{"compound": "(100) PdNiGeSi surface", "space_group": "Pmn21", "system": "10.0 Å thick film", "method": "r2SCAN meta-GGA", "electron work function [eV]": 4.67}
{"compound": "Be2B", "system": "(111)-oriented film, approx. thickness 11 Å, Mn instead of the outermost Be", "method": "DFT (PBE)", "electron work function [eV]": 3.83}
{"compound": "(110) MnFeNi2 surface", "space_group": "Pmmm", "system": "8.0 Å thick film", "method": "DFT (PBEsol)", "remark": "not the ground state", "electron work function [eV]": 4.84}
{"compound": "trigonal Te", "space_group": "P3221", "system": "(10-11) surface, 11.6 Å film", "method": "revPBE", "electron work function [eV]": 4.46, "experimental value": "Te (hexagonal, P3121): work function 4.95 eV"}
{"compound": "BiMoN3", "space_group": "P4mm", "system": "sheet, 2 layers", "method": "rev-vdW-DF2", "remark": "doubtful", "electron work function [eV]": 8.66}
{"compound": "(100) YNi2B2C surface", "space_group": "I4/mmm", "system": "3.5 Å thick film", "method": "DFT (PBE)", "electron work function [eV]": 4.30}
{"compound": "(100) AuTlSe2 surface", "space_group": "I-4m2", "system": "3.7 Å thick film", "method": "DFT-LDA", "electron work function [eV]": 5.67}
{"compound": "WMoSe2Te2", "space_group": "Pmn21", "system": "free-standing 2D crystal, 2L", "method": "PBE+D3(BJ)", "remark": "doubtful", "electron work function [eV]": 4.44}
{"compound": "PdTaNbS6", "space_group": "Cm", "system": "sheet, 2 layers", "method": "rev-vdW-DF2", "electron work function [eV]": 5.74}
{"compound": "(110) cubic PdSe2 surface", "system": "8.8 Å thick film", "method": "DFT (PBE)", "electron work function [eV]": 4.90, "experimental value": "PdSe2 (puckered pentagonal layered, Pbca): work function 4.88 eV (film, 20 layers, Kelvin probe force microscopy)"}
{"compound": "(010) Zr4CN3 surface", "space_group": "C2/m", "system": "6.5 Å thick film", "method": "DFT (PBEsol)", "electron work function [eV]": 3.15}
{"compound": "γ-TiCu", "space_group": "P4/nmm", "system": "(100) surface, 9.4 Å film", "method": "DFT (PBE)", "electron work function [eV]": 3.61}
{"compound": "TiSnS2Se2", "space_group": "Pm", "system": "free-standing 2D crystal, 4L", "method": "DFT-LDA", "remark": "doubtful", "electron work function [eV]": 6.18}
{"compound": "(100) TaWMo surface", "space_group": "Fmm2", "system": "7.9 Å thick film", "method": "r2SCAN meta-GGA", "electron work function [eV]": 4.05}
{"compound": "(100) AgPt3Au2 surface", "space_group": "C2", "system": "7.0 Å thick film", "method": "rev-vdW-DF2", "electron work function [eV]": 5.84}
{"compound": "(110) MoGeSi surface", "space_group": "I4mm", "system": "9.2 Å thick film", "method": "DFT (PBEsol)", "electron work function [eV]": 4.32}
{"compound": "TaGe2", "system": "(0001)-oriented film, approximately 9 Å thick", "method": "DFT (PBE)", "electron work function [eV]": 4.47}
{"compound": "(100) CaPd2As2 surface", "space_group": "I4/mmm", "system": "8.6 Å thick film", "method": "DFT (PBEsol)", "electron work function [eV]": 4.19}
{"compound": "(100) SnSi2CGe2 surface", "space_group": "Imm2", "system": "5.8 Å thick film", "method": "DFT (PBE)", "electron work function [eV]": 4.73}
{"compound": "(001) PdPtTe2 surface", "space_group": "C2/m", "system": "13.6 Å thick film", "method": "DFT (PBEsol)", "electron work function [eV]": 4.72}
{"compound": "(110) Ta2NbIr surface", "space_group": "Fm-3m", "system": "9.0 Å thick film", "method": "r2SCAN meta-GGA", "electron work function [eV]": 4.64}
{"compound": "(010) WMo2C3 surface", "space_group": "Cm", "system": "5.8 Å thick film", "method": "r2SCAN meta-GGA", "electron work function [eV]": 4.43}
{"compound": "ZrCd2", "space_group": "I4/mmm", "system": "(110) surface, 11.0 Å film", "method": "DFT (PBEsol)", "electron work function [eV]": 4.00}
{"compound": "TaNbS2Se2", "system": "sheet", "method": "DFT (PBEsol)", "electron work function [eV]": 5.02}
{"compound": "Mo3ReS8", "space_group": "Cm", "system": "free-standing 2D crystal, 2L", "method": "DFT-LDA", "remark": "doubtful", "electron work function [eV]": 4.39}
{"compound": "Ta3Cl8", "system": "free-standing 2D crystal", "method": "DFT (PBEsol)", "electron work function [eV]": 4.15}
{"compound": "(110) Li2PtSb surface", "space_group": "F-43m", "system": "18.0 Å thick film", "method": "r2SCAN meta-GGA", "electron work function [eV]": 4.06}
{"compound": "NiSi", "system": "(001)-oriented film, approx. thickness 9 Å, Ir instead of the outermost Ni", "method": "r2SCAN meta-GGA", "electron work function [eV]": 4.88}
{"compound": "(11-20) MoRu surface", "space_group": "P-6m2", "system": "4.1 Å thick film", "method": "DFT (PBEsol)", "electron work function [eV]": 4.17}
{"compound": "MoPb2", "space_group": "P6222", "system": "(0001) surface, 5.0 Å film", "method": "DFT-LDA", "electron work function [eV]": 4.12}
{"compound": "Zr2Ti2Te3Se5", "system": "free-standing 2D crystal", "method": "revPBE", "electron work function [eV]": 4.90}
{"compound": "(001) IrCoGeSi surface", "space_group": "P21", "system": "9.6 Å thick film", "method": "r2SCAN meta-GGA", "electron work function [eV]": 4.76}